GaCuOSe (space group R3m, rhombohedral), at 3 GPa by revPBE → N(E) within ~0.2 eV of E<sub>F</sub> 0.379 states/eV per atom, average band velocity magnitude at E<sub>F</sub> 3.034 10⁵ m/s
BiLaPb<sub>2</sub>O<sub>6</sub> (space group P4/mmm, tetragonal) by DFT (PBE) → ΔE<sub>f</sub> -1.34 eV/atom
Sn2Ge2S4TeSe3, sheet, +0.8% biaxial strain in its plane by HSE03 (remark: doubtful: the step to a band edge, which was taken from another method's bands, may not hold here) → computed E<sub>gap</sub> 0.00 eV
ordered PtS<sub>0.5</sub>Se<sub>1.5</sub> (space group P2/m, monoclinic), -4.5% uniaxial strain along [010] by PBE+D3(BJ) → lattice parameter a 6.541 Å, b-axis lattice constant 3.553 Å, unit-cell parameter c 9.854 Å, density 9.566 g/cm3, mean nearest-neighbour distance 2.452 Å, smallest first-neighbour distance of sulfur 2.400 Å
Zr<sub>4</sub>CN<sub>3</sub> (space group Pm-3m, cubic) by PET-MAD-S 1.6 (machine-learned potential) → speed of sound (longitudinal, polycrystalline) 7.620 km/s, transverse wave speed c<sub>T</sub> in a polycrystalline solid 4.607 km/s, θ<sub>D</sub>^el 655.6 K
In<sub>2</sub>CO (space group P3m1, trigonal) by SevenNet-l3i5 (machine-learned potential) (remark: without LO-TO splitting) → highest-frequency Γ mode without LO–TO splitting 593 cm-1
ordered W<sub>0.75</sub>Mo<sub>0.25</sub>O<sub>3</sub> (space group Pmm2, orthorhombic) by MACE-MPA-0 (machine-learned potential) (remark: without LO-TO splitting) → highest-frequency Γ mode without LO–TO splitting 973 cm-1
Mn<sub>2</sub>Nb<sub>3</sub>Si (space group Fd-3m, cubic) by DFT (PBE) → maximum spin magnetic moment on a single atom 0.490 Bohr magnetons
FeCo (space group R-3m, rhombohedral) by DFT (PBEsol) → mean atomic volume 10.9 Å^3/atom [experiment: FeCo (Pm-3m): volume = 11.66 Å³/atom (diffraction)]
Cd<sub>6</sub>S<sub>2</sub>Se<sub>3</sub>Te (space group P31m, trigonal), +1.2% uniaxial strain along [0001] by PBE+D3 → computed minimum vertical band gap 0.775 eV
SnCuInAg (space group Pm, monoclinic), at 3 GPa by DFT (PBEsol) → lattice parameter a 5.424 Å, b-axis lattice constant 4.205 Å, unit-cell parameter c 6.601 Å, density 8.937 g/cm3, mean nearest-neighbour distance 2.683 Å, smallest first-neighbour distance of silver 2.657 Å
cubic perovskite ZrBaO<sub>3</sub>, +2.4% uniaxial strain along [001], other dimensions held by PBE0@PBE → computed minimum vertical band gap 5.919 eV [experiment: unstrained ZrBaO3 (cubic perovskite, Pm-3m): smallest direct gap = 4.86 eV (UV-visible transmittance)]